Calculations on Ti3IrGa5 (P-62m) with r2SCAN+SOC yield a DOS within ~0.2 eV of EF of 0.627 states/eV per atom.

Calculations on Sn5Ge2Si3 (R3m) with DFT-PBEsol yield an atomic volume of 27.6 Å³/atom.

With BLYP, we obtain for CaC2N2S2 (C2/c) (remark: doubtful: it includes the strain energy of another functional's geometry) an E_form of -0.60 eV/atom.

With DFT-PBEsol, we obtain for KLiSe (P4/nmm) (remark: without LO-TO splitting) a highest Γ-point phonon frequency of 375 cm^-1.

Calculations on tetradymite-type Sb2SeTe2 (R-3m) (+4.5% shear strain between [1-100] and [0001]) with HSE06+D3(BJ) (remark: doubtful: the gap is so narrow that the bands may be crossed or inverted) yield a theoretical E_gap of 0.04 eV. When unstrained Sb2SeTe2 (R-3m) is measured, the band gap is 0.34 eV (296 K, optical transmission).

Calculations on Mn2Fe (C2/c) with DFT (r2SCAN) yield a Debye characteristic temperature from elastic data of 646.6 K.

Calculations on Mg2SbN (R-3m) with DFT (LDA) (remark: without LO-TO splitting) yield a highest Γ-point phonon frequency of 497 cm^-1.

Calculations on MgIr3 (Imm2) (pressure: 6 GPa) with DFT (LDA) yield a DOS within ~0.2 eV of EF of 0.458 states/eV per atom and a mean Fermi velocity ⟨vF⟩ of 5.651 10⁵ m/s.